Computed values

At the r2SCAN+rVV10 level, potassium hexafluoropalladate(IV) (K₂PdF₆) [P3̄m1] shows a volume of 14.0 Å³ per atom. When it is measured, the volume is 14.68 Å³/atom (diffraction).